First-principles data

Calculations on Zr5Ru4In (space group P4/mmm) with HSE06 yield a mean atomic volume of 18.1 Å3/atom.
With r²SCAN, we obtain for ordered Mg₀.₂Hg₀.₈Se₀.₂Te₀.₈ (space group R3m) a mean atomic volume of 34.0 Å3/atom.
As measured, PbCN2 (Pna21) has a volume of 15.75 Å³/atom (diffraction). Calculations on PbCN₂ (space group P6₃/mmc) with r²SCAN yield a mean atomic volume of 17.4 Å3/atom.
Calculations on Nb₆MnMg (space group Pm3̄) (uniaxially strained by -0.8% along [111]) with r2SCAN+SOC yield a mean atomic volume of 17.1 Å3/atom.